DFT results

formula & space group & case & experimental value & theory & remark & atomic volume [Å³ per atom] \\
\hline
MgScCu$_{4}$ & F$\bar{4}$3m & - & - & LDA & - & 13.5 \\
Nb$_{2}$WB$_{6}$ & R$\bar{3}$m & - & - & rSCAN & - & 9.1 \\
Cu$_{2}$ZnSnSe$_{3}$S & Cm & - & - & LDA & - & 21.8 \\
Ca$_{2}$H$_{3}$Br & P$\bar{3}$m1 & - & - & PBEsol & doubtful: it relaxed to a cell whose proportions differ from the given one's by over 8% & 14.4 \\
Ga$_{3}$AlAsSb$_{3}$ & Pmm2 & - & - & LDA & - & 26.4 \\
TlNaTeBr$_{4}$Cl$_{2}$ & C2 & - & - & PET-OMAD-S+D3(BJ) (machine-learned potential) & doubtful: it relaxed to a cell whose proportions differ from the given one's by over 8% & 31.4 \\
Pd4AuSn & C2/m & - & - & HSEsol & - & 15.6 \\
Co$_{2}$Sn$_{3}$Pb & Fmm2 & - & - & LDA & - & 17.8 \\
antiperovskite Mg$_{3}$NBi & - & - & - & GAM & - & 18.1 \\
Ca$_{2}$MgPAs & Cmc2$_{1}$ & - & - & LDA & - & 23.4 \\
AuCu$_{4}$In & F$\bar{4}$3m & - & - & r2SCAN & - & 14.0 \\
Zr$_{8}$Si$_{3}$Ge & P422 & - & - & r2SCAN+rVV10 & - & 19.4 \\
La$_{3}$In$_{2}$ & Immm & - & - & r2SCAN & - & 32.2 \\
Zr$_{4}$Al$_{3}$ & P6/mmm & - & - & PBEsol & - & 19.2 \\
HfNiTi$_{2}$Si$_{4}$ & Pm & - & - & r2SCAN & - & 15.2 \\
YZrPt & P4/nmm & - & - & PET-OMat-S (machine-learned potential) & - & 24.4 \\
SbSeI & C2/m & - & SbSeI (Pnma): volume = 31.15 Å³/atom (diffraction) & HSE06+D3(BJ) & - & 30.7 \\
LaY$_{5}$Sc$_{2}$O$_{12}$ & P1 & - & - & PBEsol & - & 14.2 \\
La$_{4}$Rh$_{4}$PbSi$_{3}$ & I4mm & - & - & PET-MAD-S 1.6 (machine-learned potential) & - & 22.6 \\
MgCaS$_{2}$ & R$\bar{3}$m & - & - & PBEsol & - & 19.8 \\
NaInSnF$_{6}$ & P312 & - & - & PBEsol & - & 18.1 \\
YNiB2 & Amm2 & +1.5% uniaxial strain along [100] & - & r2SCAN & - & 13.8 \\
MgRh$_{2}$NiC & P4/mmm & - & - & PBEsol & - & 12.2 \\
Ti$_{2}$SnS$_{5}$Se & P3m1 & - & - & rVV10 & - & 21.5 \\
AgTeF$_{6}$ & Fm$\bar{3}$m & - & - & MS-B86bl & - & 20.8 \\
B20 RuGe & P2$_{1}$3 & -1% axial strain in the [111] direction & - & PET-OMat-S (machine-learned potential) & - & 14.6 \\
Fr$_{2}$CuAgTiS$_{4}$ & C222 & +1% axial strain in the [010] direction & - & SCAN+rVV10 & - & 26.7 \\
Cd$_{3}$HgSe$_{4}$ & Pm$\bar{3}$m & - & - & vdW-DF-cx & - & 23.2 \\
CaMg$_{2}$As$_{2}$ & P$\bar{3}$m1 & - & volume = 23.26 Å³/atom (diffraction) & MACE-MPA-0 (machine-learned potential) & - & 23.8 \\
RbLiAg$_{2}$Te$_{2}$ & P$\bar{3}$m1 & - & - & MACE-MPA-0 (machine-learned potential) & - & 28.8 \\
VCu$_{3}$ & Pm$\bar{3}$m & - & - & LDA & - & 11.8 \\
In$_{3}$VNi$_{2}$Se$_{6}$ & P$\bar{6}$2m & - & - & MACE-MPA-0 (machine-learned potential) & - & 22.3 \\